LDA predicts that Al3P2As in P3m1 (remark: without LO-TO splitting) has a highest optical phonon frequency at Γ of 439 cm-1.
MACE-MPA-0 (machine-learned potential) gives Al3Ag in Pm-3m (on the lattice of Pt3Ag) an arithmetic mean of the Voigt and Reuss shear moduli of 16.71 GPa, a Hill-averaged Young's modulus of 47.68 GPa, an elastic tensor component C11 of 149.3 GPa, an elastic tensor component C12 of 87.44 GPa, an elastic tensor component C44 of 10.78 GPa and a Poisson's ratio (Hill) of 0.426.
PBE predicts that cubic CsPbCl3 in Pm-3m (+1.6% (111) biaxial strain, out-of-plane dimension fixed) has a calculated band gap E_g of 2.05 eV.
AM05 predicts that CdZnTe2 in P-4m2 has a calculated band gap E_g of 0.90 eV.
PET-OMat-S (machine-learned potential) predicts that HP3-SiS2 (-1.5% equibiaxial strain in (001)) (remark: without LO-TO splitting) has a highest optical phonon frequency at Γ of 528 cm-1. When unstrained SiS2 (bulk chain structure of edge-sharing tetrahedra, Ibam) is measured, the highest zone-centre phonon is 630 cm⁻¹ (Raman).
PBE gives zinc blende GaN an E_form of -0.46 eV atom⁻¹. Experiment gives GaN (P63mc) a formation enthalpy of -100 kJ/mol.
MACE-MPA-0 (machine-learned potential) predicts that LiNiSn2 in P-3m1 has an elastic tensor component C44 of 26.10 GPa, a Poisson's ratio (Hill) of 0.265, a longitudinal sound speed in the polycrystalline material of 3.259 km/s, a transverse wave speed c_T in a polycrystalline solid of 1.843 km/s and a θ_D^el of 223.1 K.
GW (G₀W₀@PBE) gives GaAlN2 in P3m1 (+1% biaxial strain in the (0001) plane) a calculated band gap E_g of 4.22 eV.
PBE+U predicts that Ba5V2BiO10 in Cm has a largest on-site spin moment of 1.830 μ_B.
PET-OMAD-S (machine-learned potential) predicts that Zr2RuNb2N5 in R3m has a softest optical mode frequency at q = 0 (negative if unstable) of 92.35 cm-1.
LDA gives TiNiCu in I4mm (+1% uniaxial strain parallel to [110]) a mean atomic volume of 12.1 Å3/atom.
PBEsol predicts that Mn2SiWO7 in Cm has a length of lattice vector a of 6.391 angstrom, a unit-cell edge length b of 8.700 angstrom, a lattice constant c of 5.051 angstrom, a mass density of 5.225 g/cm³, an average nearest-neighbor distance ⟨d_NN⟩ of 1.776 angstrom and a β (conventional cell) of 100.9 deg.
PBEsol predicts that BeCdNF in P3m1 (at 5 GPa) has a calculated band gap E_g of 0.00 eV.
PBEsol gives AlB2-type VB2 in P6/mmm a DOS within ~0.2 eV of E_F of 0.413 states/eV per atom and an average v_F of 4.854 10⁵ m/s.
PBE gives YLuSe2F2 in R-3m (-0.8% equibiaxial strain in (0001)) a conduction-band effective mass of 0.50 m₀.
r²SCAN predicts that Cd4S2SeTe in P4mm has a DOS within ~0.2 eV of E_F of 0.091 states/eV per atom.